Computed values

[rMS-RPBEl] cubic MnVFeSi (F-43m), 1/1 superlattice (remark: not the ground state): net moment = 1.10 μB per atom
[mTASK] NbIr3 (P63/mmc): density of states within about 0.4 eV of the Fermi level = 0.364 states/eV per atom
[DFT-r2SCAN] hexagonal ZrPd2Ga (P63/mmc): volume = 17.1 Å³ per atom
[DFT (LDA)] hexagonal MoRuSi (P-6m2): calculated band gap = 0.00 eV
[DFT-r2SCAN] HfFeAg4 (F-43m): density of states within about 0.4 eV of the Fermi level = 0.906 states/eV per atom, spin polarisation near the Fermi level = -47.36 %, highest zone-centre vibration of the computed cell = 300.6 cm⁻¹, largest spin moment on one atom = 3.160 μB
[DFT-HSE06] tetragonal TaNb2WGa2 (P4mm), 1/1 superlattice: calculated band gap = 0.00 eV
[SevenNet-l3i5 (machine-learned potential)] LaFe2Sn2 (I4/mmm): volume = 21.9 Å³ per atom
[N12-SX] hexagonal MgB2: density of states within about 0.4 eV of the Fermi level = 0.185 states/eV per atom
[TM] hexagonal NbMoC2 (P63/mmc): volume = 11.0 Å³ per atom
[GAM] tetragonal CrWNi6 (P4/mmm), 1/1 superlattice: volume = 11.6 Å³ per atom
[MGGAC] fergusonite YNbO4 (C2/c): calculated band gap = 4.35 eV [expt.: band gap 4.1 eV (powder, absorption edge and luminescence excitation)]
[WC] orthorhombic ordered Ag2In0.5Ga0.5 (Amm2), 1/1 superlattice: density of states within about 0.4 eV of the Fermi level = 0.280 states/eV per atom
[DFT-HSE06] Ir3PtCoNi (Pc), 2 + 2 superlattice: density of states within about 0.4 eV of the Fermi level = 0.597 states/eV per atom
[DFT (LDA)] CrB-type YGe (remark: doubtful: it includes the strain energy of another functional's geometry): energy of formation = -0.96 eV per atom
[MS-PBEl] tetragonal AlGaSnBi2 (P4/mmm), 2/2 superlattice: density of states within about 0.4 eV of the Fermi level = 0.515 states/eV per atom
[DFT-PBEsol] wurtzite MgS (P63mc): elastic constant C33 = 77.52 GPa, elastic constant C44 = 17.66 GPa, Poisson's ratio (Hill average) = 0.362, longitudinal speed of sound in a polycrystal = 6.276 km/s, transverse speed of sound in a polycrystal = 2.922 km/s, elastic Debye temperature = 346.9 K